Simulation summary

Crystal, Space group, System, Functional, Remark, Result, experimental value
NaTl-type InLi, -, -, r2SCAN0, -, elastic stiffness coefficient c33 65.3 GPa; elastic stiffness coefficient c44 54.7 GPa; elastic stiffness coefficient c66 54.7 GPa, "C44 26.66 GPa (single crystal, 293 K, ultrasonic)"
BaF4Fe, "Cmc2_1, orthorhombic", -, r2SCANh, in its own antiferromagnetic order, magnetic moment per atom 0.0 μ_B/atom, -
chalcopyrite AgGaSe2, -, -, OFR2, -, elastic stiffness coefficient c33 70.8 GPa; elastic stiffness coefficient c44 19.0 GPa; elastic stiffness coefficient c66 27.5 GPa, "C33 70.7 GPa (inelastic neutron scattering), C44 21.2 GPa (inelastic neutron scattering), C66 24.7 GPa (inelastic neutron scattering)"
Ti2AlC MAX phase, P63/mmc, -, r²SCAN, -, atomisation energy per atom 5.93 eV atom⁻¹, -
defect chalcopyrite Ga2HgSe4, -, on the r2SCAN+rVV10 structure, an optimally tuned hybrid with spin-orbit coupling, -, calculated direct gap E_g^dir 2.01 eV, "smallest direct gap 1.95 eV (thiogallate, 300 K, optical)"
LaRu4Sb12, "Im-3, cubic", -, LDA, -, formation energy from the elements -0.4 eV atom⁻¹, -
In2Li2S6Si, "Cc, monoclinic", -, r2SCAN0, -, calculated bandgap 4.3 eV, band gap 3.61 eV
monoclinic Cl3Cr, -, -, vdW-DF2, -, spin moment of chromium 2.69 μB, "Cl3Cr (hexagonal): ordered moment 2.7 μB (for Cr, neutron diffraction)"